AlBN2 (Pm, No. 6), uniaxial strain ε = -1% along [100] by rVV10 (remark: without LO-TO splitting) → top optical phonon 1400 cm⁻¹
Cd4AuZr (P6/mmm, No. 191), with the lattice vectors of ZrAuZn4 by PBEsol → lowest optical phonon at the zone centre (negative if imaginary) -71.12 cm⁻¹
Al2Ni2CoMo (I4/mmm, No. 139) by LDA (remark: doubtful: it includes the strain energy of another functional's geometry) → energy of formation -0.45 eV per atom
RbNa5P2 (P3m1) by PBEsol → lowest optical phonon at the zone centre (negative if imaginary) 58.30 cm⁻¹
RbTaOI2Br2 (C2) by PBEsol (remark: doubtful: it includes the strain energy of another functional's geometry) → energy of mixing from RbTaOBr4 and RbTaOI4 in the C2 structure -0.865 meV/atom
SnC (P42/mnm, No. 136) by PET-OMAD-S+D3(BJ) (machine-learned potential) (remark: without LO-TO splitting) → top optical phonon 693 cm⁻¹
VMgO3 (Cmcm, No. 63), uniaxial strain ε = -3% along [001] by HSE06 → lowest optical phonon at the zone centre (negative if imaginary) 103.5 cm⁻¹
Ga2Au2ScSr (P-3m1, No. 164) by HISS (remark: without LO-TO splitting) → top optical phonon 231 cm⁻¹
ZrS2 (C2/m, No. 12) by r²SCAN → lattice constant a 18.90 Å, lattice constant b 3.712 Å, lattice constant c 5.946 Å, density 3.711 g/cm³, mean distance to the nearest neighbour 2.540 Å, β of the conventional cell 90.74 ° [measured: ZrS2 (hexagonal, P-3m1): density 3.87 g/cm³]
L12 AlNi3, uniaxial strain ε = +1% along [001] by PBEsol → calculated band gap 0.00 eV [measured: unstrained AlNi3 (Cu3Au type, Pm-3m): band gap 0 eV (a metal, no gap)]
orthorhombic CuGeO3, (001) in-plane biaxial strain of -1% by PBEsol+SOC (remark: not the ground state) → net moment 0.20 μB per atom
ilmenite-type ZnSnO3 (R-3), -3% biaxial strain in the (0001) plane by SevenNet-l3i5 (machine-learned potential) → volume 11.5 Å³ per atom
TiHf2CN2 (I4/mmm, No. 139) by SCAN → volume 11.1 Å³ per atom
Ni2NbSi2 (I4/mmm, No. 139) by PBEsol → lowest optical phonon at the zone centre (negative if imaginary) 161.2 cm⁻¹
Zn2HgS2Se (Cm, No. 8) by HSE06 → volume 22.9 Å³ per atom
GaAuMg (F-43m, No. 216) by LDA+SOC → density of states within about 0.2 eV of the Fermi level 0.390 states/eV per atom, mean Fermi velocity 9.941 10⁵ m/s
CuPt-ordered Ga0.5Al0.5As (R3m, No. 160), (0001) in-plane biaxial strain of -1.5% by GW (G₀W₀@HSE06) → calculated smallest direct gap 2.325 eV
δ-WC, [0001], [11-20] shear strain component = +2.25% by HSE06 (remark: without LO-TO splitting) → top optical phonon 658 cm⁻¹
PtFe2 (Cmmm, No. 65), with the lattice vectors of Fe2Co by vdW-DF2 → density of states within about 0.2 eV of the Fermi level 1.187 states/eV per atom, spin polarisation near the Fermi level -31.20 %, largest spin moment on one atom 2.554 μB
CaNiCN (P4/nmm) by MACE-MPA-0 (machine-learned potential) → energy of formation -0.56 eV per atom
NbTlNa2O4 (I-42m, No. 121), (001) in-plane biaxial strain of -2% by MACE-MPA-0 (machine-learned potential) (remark: doubtful: it relaxed to a cell whose proportions differ from the given one's by over 8%) → energy relative to the unstrained cell 0.592 meV/atom, mean in-plane stress, positive in tension -0.378 GPa
ordered Mg0.125Cd0.5Hg0.375Se (P3m1, No. 156) by r²SCAN → lowest optical phonon at the zone centre (negative if imaginary) 14.23 cm⁻¹, mean lattice thermal conductivity at 300 K 1.255 W/(m K), lattice thermal conductivity across the c axis at 300 K 1.462 W/(m K), lattice thermal conductivity along the c axis at 300 K 0.842 W/(m K), mean lattice thermal conductivity at 300 K with a single isotope of each element 1.268 W/(m K)
In4NP2As (P3m1, No. 156) by r²SCAN (remark: without LO-TO splitting) → top optical phonon 512 cm⁻¹
In3Al3Sb2As4 (P3m1), -3% biaxial strain in the (11-20) plane, other dimensions held by r²SCAN → lowest optical phonon at the zone centre (negative if imaginary) 28.74 cm⁻¹
Fe2BiSbO8 (Immm), +2.4% uniaxial strain along [100] by r²SCAN+rVV10 → net moment 0.00 μB per atom
In3Ga2Sb5 (R3m) by PBEsol → lowest optical phonon at the zone centre (negative if imaginary) 25.93 cm⁻¹
CaS2 (C2/c, No. 15) by LDA → hole mass (harmonic mean over directions) 0.966 m_e
BeTe (P42/mnm, No. 136), at 1 GPa by PBEsol → lowest optical phonon at the zone centre (negative if imaginary) 14.78 cm⁻¹, mean lattice thermal conductivity at 300 K 25.38 W/(m K), lattice thermal conductivity across the c axis at 300 K 20.03 W/(m K), lattice thermal conductivity along the c axis at 300 K 36.08 W/(m K), mean lattice thermal conductivity at 300 K with a single isotope of each element 29.88 W/(m K)
MoN2F4 (P-1), at 1 GPa by PBEsol+SOC → largest spin moment on one atom 1.699 μB, largest orbital moment on one atom, in size 0.176 μB
chalcopyrite GaCuSe2, uniaxial strain ε = -0.8% along [100] by r²SCAN → volume 21.8 Å³ per atom [measured: unstrained GaCuSe2 (I-42d): volume 21.76 Å³/atom (293 K, diffraction)]
ordered Na0.2K0.4Rb0.4F (C2/m, No. 12) by PBEsol → elastic Debye temperature 280.1 K
L10 RhV by rMS-RPBEl → energy of formation -0.43 eV per atom